{"compound": "TaNb2", "space_group": "Fmmm", "system": "(001) surface, 14.0 Å film", "method": "PBE", "surface formation energy [J/m2]": 2.03}
{"compound": "TaC", "space_group": "P63mc", "method": "PBEsol", "unit-cell parameter a [angstrom]": 3.398, "lattice constant c [angstrom]": 11.00}
{"compound": "wurtzite BP", "space_group": "P63mc", "system": "(10-10) surface plane, film thickness 5.5 Å", "method": "PBE", "E_vac − E_CBM [eV]": 4.52}
{"compound": "ordered AlSb0.25P0.75", "space_group": "P-43m", "method": "PET-OMAD-S (machine-learned potential)", "highest phonon frequency at q = 0 for the cell used in the calculation [1/cm]": 402.9, "E_mix (ref. AlSb and AlP, both F-43m) [meV/atom]": 49.99}
{"compound": "Ga6Te3Se2S", "system": "2D sheet", "method": "r2SCAN", "remark": "doubtful: the cell and its end members may not have kept one structure", "ΔE_mix vs. isostructural 2D Ga2TeSe and 2D Ga2TeS [meV/atom]": -1.843}
{"compound": "ordered MgSn0.5Si0.25Ge0.25N2", "space_group": "P1", "method": "HSEsol", "remark": "doubtful: it includes the strain energy of another functional's geometry", "E_mix (ref. Mg2SnSiN4 and Mg2SnGeN4, both Pc) [meV/atom]": 0.756}
{"compound": "Si3P4", "space_group": "I-43d", "system": "neutral P-on-Si antisite, 28-atom cell", "method": "PBE", "electronic density of states near the Fermi level (within about 0.4 eV) [states/eV per atom]": 0.230}
{"compound": "zinc-blende Sn0.5Ge0.5", "system": "(110) surface plane, H-capped slab of thickness 11.0 Å", "method": "r2SCAN", "remark": "doubtful: it includes the strain energy of another functional's geometry", "surface energy γ relative to the bulk crystal and gas-phase H2 [J/m2]": 0.420}
{"compound": "hexagonal LiZnSb", "space_group": "P63mc", "system": "(10-10) surface plane, film thickness 7.7 Å", "method": "PBE", "ionization potential (IP) [eV]": 4.03}
{"compound": "Co3Pt2Ni3", "space_group": "Pmmm", "system": "Ru substituting for Co (next to 2 Co, 6 Ni and 4 Pt), 1 in 12", "method": "PET-OMat-S (machine-learned potential)", "substitution energy [eV]": 0.62}
{"compound": "Fe2PBr", "space_group": "P4mm", "method": "LDA", "electronic density of states near the Fermi level (within about 0.2 eV) [states/eV per atom]": 0.712, "average band velocity magnitude at E_F [10⁵ m/s]": 2.522, "electron spin polarization in an energy window around E_F [%]": -27.40, "maximum local spin moment [Bohr magnetons]": 2.149}
{"compound": "bcc Na", "method": "PET-OMat-S (machine-learned potential)", "V/N [Å³ per atom]": 36.9, "experiment": "volume 37.71 Å³/atom (5 K, diffraction)"}
{"compound": "Mo3NbS4Se4", "space_group": "P3m1", "system": "As_Se defect (site 1 of 4), 1 out of 12", "method": "PBE+D3(BJ)", "substitution energy [eV]": 1.50}
{"compound": "Mo3VS7Se", "space_group": "Cm", "system": "neutral S vacancy (site 4 of 7), 24-atom cell", "method": "PBE+D3(BJ)", "average outward displacement of the defect's nearest neighbors [angstrom]": -0.017, "maximum host-atom displacement Δr_max [angstrom]": 0.053}
{"compound": "Al3NPAs", "space_group": "Imm2", "system": "(010) surface, 5.5 Å film", "method": "r2SCAN", "ionization potential (IP) [eV]": 4.81}
{"compound": "Sn4S5Te3", "space_group": "Cm", "system": "neutral Te-on-Sn antisite (site 1 of 3), 24-atom cell", "method": "PBEsol", "electronic density of states near the Fermi level (within about 0.4 eV) [states/eV per atom]": 0.230}
{"compound": "In2SiGeO7", "space_group": "Cm", "method": "PBEsol+D3(BJ)", "remark": "doubtful: it includes the strain energy of another functional's geometry", "E_form [eV atom⁻¹]": -1.98}
{"compound": "NiSi", "system": "thin film exposing the (001) face, roughly 11 Å in thickness, outermost Ni sites occupied by Pd", "method": "r2SCAN", "workfunction [eV]": 4.58}
{"compound": "TaW", "system": "thin film exposing the (100) face, roughly 11 Å in thickness, outermost Ta sites occupied by Nb", "method": "PBE", "workfunction [eV]": 3.95}
{"compound": "GeTi3O8", "space_group": "Immm", "system": "neutral V_Ti defect (site 1 of 2), 36 atoms/cell", "method": "PBEsol", "average outward displacement of the defect's nearest neighbors [angstrom]": 0.149, "maximum host-atom displacement Δr_max [angstrom]": 0.207}
{"compound": "LiNbO3-type ZnGeO3", "system": "(11-20) surface plane, film thickness 5.1 Å", "method": "PBE+D3", "remark": "doubtful: it includes the strain energy of another functional's geometry", "surface formation energy [J/m2]": 1.24}
{"compound": "hcp Cd", "method": "CHGNet 0.3.0 (machine-learned potential)", "V/N [Å³ per atom]": 22.6, "experiment": "volume 21.59 Å³/atom (diffraction)"}
{"compound": "CdCl2", "system": "neutral V_Cd defect in a sheet, Cd-rich case, periodic cell with 36 atoms", "method": "LDA", "remark": "doubtful: it includes the strain energy of another functional's geometry", "E_f [eV]": 6.11}
{"compound": "HfNi2Sb", "space_group": "P63/mmc", "system": "(10-10) surface plane, film thickness 7.2 Å", "method": "PBEsol", "surface formation energy [J/m2]": 2.19}
{"compound": "WMo2CrN4", "space_group": "P3m1", "system": "neutral V_Mo defect (site 2 of 2), 32 atoms/cell", "method": "PBE", "remark": "doubtful", "electronic density of states near the Fermi level (within about 0.4 eV) [states/eV per atom]": 0.521}
{"compound": "rock-salt PbS", "system": "In_Pb defect, 1 out of 16", "method": "PBE", "unit-cell parameter a [angstrom]": 5.997, "average distance from the dopant site to its 6 nearest neighbors [angstrom]": 2.936, "relative change in volume per atom [%]": -0.850}
{"compound": "YScInN3", "space_group": "Amm2", "method": "PET-MAD-S 1.6 (machine-learned potential)", "E_form [eV atom⁻¹]": -1.32}
{"compound": "TaMoS4", "space_group": "P-6m2", "system": "Br_S defect (next to 3 Mo), 1 out of 16", "method": "PBE+D3(BJ)", "substitution energy [eV]": 0.86}
{"compound": "Ni2AgSn", "space_group": "Fm-3m", "system": "(110) surface plane, film thickness 8.6 Å", "method": "optB88-vdW", "workfunction [eV]": 4.62}
{"compound": "Cs3OCl", "space_group": "Pnma", "system": "(010) surface plane, film thickness 6.7 Å", "method": "PBE", "calculated direct band gap [eV]": 0.911}
{"compound": "Pt5Rh3", "space_group": "I4/mmm", "system": "neutral V_Pt defect (next to 8 Pt and 4 Rh), 32 atoms/cell", "method": "r2SCAN", "electronic density of states near the Fermi level (within about 0.4 eV) [states/eV per atom]": 1.489}
{"compound": "PtPb", "space_group": "P63/mmc", "system": "(10-10) surface plane, film thickness 7.5 Å", "method": "PBEsol", "surface formation energy [J/m2]": 0.84}